KZnAs (space group P-6m2); HSE06; atomic volume 27.0 Å³ per atom; vs measured: KZnAs (P63/mmc): volume = 26.43 Å³/atom (diffraction)
BaHgSe2 (space group Pmc21); r2SCAN+rVV10; elastic shear modulus 17 GPa; elastic modulus 45 GPa
trirutile-type Li$_{2}$GeF$_{6}$; HSE06; calculated band gap E$_{g}$ 8.81 eV
SiOBr$_{2}$ (space group I-4, tetragonal); r²SCAN; formation enthalpy -1.67 eV atom⁻¹
ZrTiTe (space group P4/nmm, tetragonal); r2SCAN+D4; total magnetic moment per atom 0.00 μ_B/atom
K$_{3}$ScV$_{2}$O$_{8}$ (space group P-3m1, trigonal); PBE; atomic volume 15.9 Å³ per atom; vs measured: volume = 15.36 Å³/atom (293 K, diffraction)
Cs$_{2}$CoAl$_{2}$O$_{5}$ (space group R-3m, rhombohedral); r2SCAN+U; formation enthalpy -2.36 eV atom⁻¹
TiRh$_{2}$Pd$_{2}$ (space group Cmmm, orthorhombic); r²SCAN; ρ 10.80 g cm⁻³; E$_{hull}$ (compound itself excluded from the hull) 0 meV/atom; cohesive energy per atom 5.31 eV atom⁻¹; Fermi-level density of states 0.71 per eV per atom